DFT results

Task: estimate the GW (G0W0 from PBE) result for HfTiO4 (space group I-4m2) (+2.4% biaxial strain in the (001) plane, other dimensions held).
Answer: computed smallest direct gap 4.036 eV

Q: What does SCAN give for Fe2CoNi (space group P-6m2)?
A: The net moment is 1.94 μB/atom.

Q: What does DFT-PBE give for a sheet of SnSb2Te4 (+1.2% biaxial strain in its plane)?
A: The ionization energy is 5.03 eV.

Task: estimate the PET-OMat-S (machine-learned potential) result for MoZrV2Si4 (space group Pmm2) (remark: without LO-TO splitting).
Answer: top optical phonon 419 cm-1

Q: What does vdW-DF give for orthorhombic Sn$_2$Si$_3$CGe$_4$ (space group Imm2, #44) (+1% biaxial strain in the (001) plane)?
A: The volume is 24.0 Å³/atom.

Q: What does WC give for a 2D form of BiSbSeTe$_2$ (remark: without LO-TO splitting)?
A: The top optical phonon is 183 cm-1.

Q: What does GFN1-xTB (tight binding) give for zinc-blende SiGe (space group F-43m)?
A: The shear modulus (Hill average) is 39.31 GPa, the Young's modulus (Hill average) is 100.7 GPa, the elastic constant C11 is 114.7 GPa, the elastic constant C12 is 57.27 GPa and the elastic constant C44 is 48.54 GPa.

Q: What does DFT-PBE give for orthorhombic V$_2$NbTa$_2$C$_5$ (space group Immm, #71) (+2.4% uniaxial strain along [010])?
A: The density of states within about 0.2 eV of the Fermi level is 0.472 states/eV per atom, the energy relative to the unstrained cell is 10.61 meV/atom and the uniaxial stress, positive in tension is 13.59 GPa.

Task: estimate the DFT-PBE result for rhombohedral ordered Zr$_{0.5}$Ti$_{0.5}$N (space group R$\bar{3}$m, #166).
Answer: volume 10.9 Å³/atom

Q: What does DFT-PBE give for orthorhombic ZnSnPAs (space group Pmm2, #25) (+1% uniaxial strain along [010])?
A: The lattice constant a is 4.123 Å, the lattice constant b is 4.173 Å, the lattice constant c is 5.773 Å, the density is 4.848 g/cm³, the mean distance to the nearest neighbour is 2.473 Å and the shortest distance from As to its first shell of neighbours is 2.481 Å.

Task: estimate the WC result for monoclinic TaW$_2$Mo (space group P2/m, #10) (+1% uniaxial strain along [010]).
Answer: density of states within about 0.2 eV of the Fermi level 0.383 states/eV per atom and mean Fermi velocity 7.732 10⁵ m/s

Q: What does rigid-ion Morse (force field) give for cubic Ba$_2$TiSnO$_6$ (space group Fm$\bar{3}$m, #225)?
A: The bulk modulus is 159 GPa.

Q: What does DFT-PBEsol give for tetragonal BaZrIn$_6$ (space group P4/mmm, #123)?
A: The energy of formation is -0.27 eV/atom.

Task: estimate the DFT-r2SCAN result for orthorhombic ordered PbZr$_{0.5}$Ti$_{0.5}$O$_3$ (space group Pmm2, #25) (+1% biaxial strain in the (010) plane).
Answer: energy relative to the unstrained cell 1.237 meV/atom and mean in-plane stress, positive in tension 1.826 GPa

Q: What does DFT-PBE give for orthorhombic ordered TiSe$_{0.5}$S$_{0.5}$ (space group Imm2, #44) (-1.5% biaxial strain in the (100) plane)?
A: The volume is 15.8 Å³/atom.

Task: estimate the MACE-MPA-0+D3(BJ) (machine-learned potential) result for TiSnS2Se2 (space group P3m1) (-2% biaxial strain in the (0001) plane).
Answer: volume 21.5 Å³/atom

Q: What does DFT-r2SCAN give for B4 MgO (+1.6% uniaxial strain along [0001]) (remark: without LO-TO splitting)?
A: The top optical phonon is 541 cm-1.
Experiment gives unstrained MgO (rocksalt, Fm-3m) a highest zone-centre phonon of 396 cm⁻¹ (single crystal, 300 K, infrared spectroscopic ellipsometry).

Task: estimate the DFT-PBEsol result for rhombohedral ordered PbHf$_{0.5}$Zr$_{0.5}$O$_3$ (space group R3m, #160) (-0.5% uniaxial strain along [11-20]) (remark: doubtful).
Answer: mean electron mass 0.34 m_e

Task: estimate the DFT-r2SCAN result for rhombohedral SrSc$_2$HfO$_6$ (space group R32, #155).
Answer: computed band gap 3.49 eV

Task: estimate the revPBE result for tetragonal BaAlS$_2$F (space group P4/mmm, #123).
Answer: energy of formation -1.91 eV/atom

Task: estimate the PW91 result for orthorhombic VMnNi$_6$ (space group Pmm2, #25) (+4.5% shear strain between [010] and [100]).
Answer: density of states within about 0.2 eV of the Fermi level 0.824 states/eV per atom, spin polarisation near the Fermi level 0.33 % and largest spin moment on one atom 2.917 μB

Task: estimate the DFT-PBEsol result for orthorhombic TiRuO$_4$ (space group Cmmm, #65).
Answer: density of states within about 0.2 eV of the Fermi level 0.690 states/eV per atom

Task: estimate the DFT-PBEsol result for monoclinic PtPdSi$_2$ (space group P2$_1$/m, #11) (-1.5% uniaxial strain along [100]).
Answer: lattice constant a 5.487 Å, lattice constant b 3.556 Å, lattice constant c 5.997 Å, density 10.15 g/cm³, mean distance to the nearest neighbour 2.418 Å and shortest distance from Pt to its first shell of neighbours 2.422 Å

Task: estimate the PET-OMat-S (machine-learned potential) result for a 2D form of AsI$_3$ (+1% biaxial strain in its plane).
Answer: energy relative to the unstrained cell 0.799 meV/atom and mean in-plane stress, positive in tension 0.216 N/m

Q: What does PET-MAD-S 1.6+D3(BJ) (machine-learned potential) give for trigonal ordered In$_{0.25}$Ga$_{0.75}$Se$_{0.75}$S$_{0.25}$ (space group P3m1, #156) (+1.6% biaxial strain in the (0001) plane)?
A: The volume is 25.2 Å³/atom.

Q: What does PW91 give for rhombohedral RuCo (space group R$\bar{3}$m, #166) (remark: not the ground state)?
A: The density of states within about 0.2 eV of the Fermi level is 1.350 states/eV per atom, the mean Fermi velocity is 4.165 10⁵ m/s, the spin polarisation near the Fermi level is -7.88 % and the largest spin moment on one atom is 0.942 μB.

Q: What does PET-OMat-S (machine-learned potential) give for SC16 GaAs (space group Pa$\bar{3}$, #205) (at 1 GPa) (remark: without LO-TO splitting)?
A: The top optical phonon is 240 cm-1.
Measurements on GaAs (F-43m) at ambient pressure find a highest zone-centre phonon of 269.1 cm⁻¹ (polycrystal, 295 K, micro-Raman).

Q: What does MACE-MPA-0 (machine-learned potential) give for tetragonal ScBiO$_2$Te (space group I4mm, #107)?
A: The bulk modulus is 79 GPa.

Task: estimate the WC result for Hg2Ga (space group P-62m).
Answer: computed band gap 0.00 eV

Q: What does SCAN give for TaP (space group P-6m2)?
A: The volume is 15.5 Å³/atom.

Task: estimate the PET-OMat-S (machine-learned potential) result for cubic ordered Si$_{0.5}$Sn$_{0.5}$ (space group Pm$\bar{3}$m, #221).
Answer: energy relative to the P3m1 structure 327.5 meV/atom

Q: What does DFT-PBE give for monoclinic CoNiAl$_2$ (space group P2/m, #10) (+1.5% biaxial strain in the (010) plane)?
A: The volume is 12.7 Å³/atom.